Simulation summary

## stannite Cu<sub>2</sub>MnSnS<sub>4</sub> (I-42m)
PBE results
remark: doubtful: it includes the strain energy of another functional's geometry
formation enthalpy: -0.40 eV/atom

## L12 YAl<sub>3</sub>
PBEsol results
formation enthalpy: -0.45 eV/atom
measured: YAl3 (P63/mmc): formation enthalpy -185.6 kJ/mol (Calvet calorimetry)

## PbGeSi<sub>4</sub> (P3m1)
r²SCAN results
formation enthalpy: 0.21 eV/atom

## In4Ga4SSe7 (P3m1)
r2SCAN+D3(BJ) results
formation enthalpy: -0.65 eV/atom

## SnPtS2Se2 (P2/m)
PET-MAD-S 1.6 (machine-learned potential) results
remark: doubtful: it includes the strain energy of another functional's geometry
formation enthalpy: -0.46 eV/atom

## KLaTiO<sub>4</sub> (P4/nmm)
AM05 results
formation enthalpy: -3.08 eV/atom

## SnSi3C2Ge2 (P3m1)
PBEsol+D3 results
formation enthalpy: 0.40 eV/atom

## GeGa<sub>2</sub>Te<sub>4</sub> (R-3m)
PBE results
remark: doubtful: it includes the strain energy of another functional's geometry
formation enthalpy: -0.16 eV/atom

## Ba<sub>2</sub>TlReO<sub>6</sub> (Fm-3m)
vdW-DF-C09 results
remark: doubtful: it includes the strain energy of another functional's geometry
formation enthalpy: -2.25 eV/atom

## TiTa2NbO8 (Cmmm)
PBEsol results
formation enthalpy: -2.77 eV/atom

## CdHgZnTe3 (Imm2)
PW91 results
remark: doubtful: it includes the strain energy of another functional's geometry
formation enthalpy: -0.34 eV/atom

## Cu<sub>2</sub>ScAlO<sub>4</sub> (C2/m)
MACE-MPA-0+D3(BJ) (machine-learned potential) results
formation enthalpy: -2.32 eV/atom

## In<sub>2</sub>AlAs<sub>2</sub>Sb (P3m1)
PET-MAD-S 1.6 (machine-learned potential) results
formation enthalpy: -0.35 eV/atom

## HfSi<sub>2</sub>N<sub>4</sub> (P2<sub>1</sub>/m)
PBE results
remark: doubtful: it includes the strain energy of another functional's geometry
formation enthalpy: -1.14 eV/atom

## Pt2GeSi (P21/m)
PBEsol results
formation enthalpy: -0.63 eV/atom

## C15 ZrCo2 (Fd-3m), spins ferromagnetic
PBE results
formation enthalpy: -0.33 eV/atom
measured: ZrCo2 (Fd-3m): formation enthalpy -107 kJ/mol, or -0.371 eV/atom (298 K, direct synthesis calorimetry)